First-principles data

crystal  symmetry  system  method  remark  result  experiment
cotunnite-type SnCl2  Pnma  +4.5% biaxial strain in the (100) plane  rev-vdW-DF2  -  theoretical band gap 2.97 eV  unstrained SnCl2 (Pnma): band gap 3.9 eV
wurtzite CdO  P6₃mc, hexagonal  -  DFT-PBEsol  -  volume 16.3 Å³ per atom  CdO (Fm-3m): volume 12.94 Å³/atom (diffraction)
InS₆Sr₂V  Pmm2, orthorhombic  under 8 GPa  DFT (r2SCAN)  -  theoretical band gap 0.00 eV  -
W3MoC4  Imm2  +0.75% uniaxial strain along [100]  DFT-PBEsol  -  density of states within about 0.2 eV of the Fermi level 0.165 states/eV per atom; energy relative to the unstrained cell 0.889 meV/atom; uniaxial stress, positive in tension 4.503 GPa  -
SrCu2Ga  R-3m  -1% uniaxial strain along [0001]  PET-MAD-S 1.6 (machine-learned potential)  -  volume 20.5 Å³ per atom  unstrained SrCu2Ga (R-3m): volume 20.96 Å³/atom (diffraction)
WTiS3Se  P3m1  at 3 GPa  r²SCAN+rVV10  -  density of states within about 0.2 eV of the Fermi level 0.258 states/eV per atom  -
Pb2SnCd2S5  R3m  -  revPBE  -  theoretical band gap 0.69 eV  -
ordered Mg₀.₅Cd₀.₅Sn₀.₅Ge₀.₅O₃  R3, rhombohedral  under uniaxial strain of -1% in the [11̄00] direction  DFT (r2SCAN)  -  hole mass (harmonic mean over directions) 1.892 m_e  -
Ca6ZnCoTi2O12  R32  -  DFT-PBEsol  -  volume 11.7 Å³ per atom  -
Bi₅Sb₃  R3m, rhombohedral  -  DFT (LDA)  without LO-TO splitting  top optical phonon 124 cm⁻¹  -
Li2TaNbO6  R-3  -  PBE0@PBE  -  theoretical band gap 5.40 eV  -
InSbSe₂Te  -  two-dimensional (2D) nanosheet  DFT-PBEsol  doubtful: the gap is so narrow that the bands may be crossed or inverted  theoretical band gap 0.11 eV  -